DFT results

wurtzite CdTe (space group P63mc), at 1.5 GPa | HSE06@PBE | computed band gap: 1.50 eV; vs experiment: CdTe (wurtzite, P63mc): band gap = 1.53 eV (nanostructure, micro-photoluminescence)
BAlP2 (space group P-4m2) | PBEsol | electron effective mass: 0.34 electron masses
ordered Cd0.5Hg0.5Te (space group P-4m2) | Stillinger-Weber (force field) | volume: 33.8 Å³ per atom
AuK2P (space group Cmcm) | WC | volume: 27.4 Å³ per atom; vs experiment: volume = 27.90 Å³/atom (diffraction)
ordered In0.25Al0.75As (space group P-43m) | PET-OMAD-S (machine-learned potential) | volume: 24.1 Å³ per atom
PbZn2 (space group Fm-3m) | PBEsol | formation energy: 0.33 eV per atom
fluorite CdF2 (space group Fm-3m) | LDA (remark: without LO-TO splitting) | highest zone-center phonon: 318 cm⁻¹; vs experiment: highest zone-centre phonon = 315 cm⁻¹ (300 K, Raman scattering)
MoSi2-type Al2Os, +1% biaxial strain in the (110) plane | PBEsol | strain normal to the (110) plane: -0.488 %
Cd4CaSrP4 (space group C2/m) | LDA | volume: 21.7 Å³ per atom
TiHf2C2N (space group P3m1) | PET-OMAD-S (machine-learned potential) | bulk modulus: 239 GPa
B20 AlPt (space group P213), at 1.5 GPa | PBEsol | volume: 14.3 Å³ per atom
zinc-blende ZnSe | PBEsol (remark: without LO-TO splitting) | highest zone-center phonon: 210 cm⁻¹; vs experiment: highest zone-centre phonon = 205 cm⁻¹ (zinc blende, powder, 300 K, Raman scattering)
MgZn2S2Se (space group I-4m2) | PBEsol | elastic Debye temperature: 312.4 K
CuMgO2 (space group P-4m2) | LDA | mean Fermi velocity: 1.570 10⁵ m/s | largest spin moment on one atom: 0.526 μB
GaAl2P2As (space group I-4m2) | PBEsol | long-wavelength refractive index (mean over directions): 3.093
2H-GaAgO2 (space group P63/mmc) | PBEsol | lowest optical phonon at the zone centre (negative if imaginary): 36.46 cm⁻¹ | mean lattice thermal conductivity at 300 K: 21.95 W/(m K) | lattice thermal conductivity across the c axis at 300 K: 19.75 W/(m K) | lattice thermal conductivity along the c axis at 300 K: 26.35 W/(m K) | mean lattice thermal conductivity at 300 K with a single isotope of each element: 22.25 W/(m K)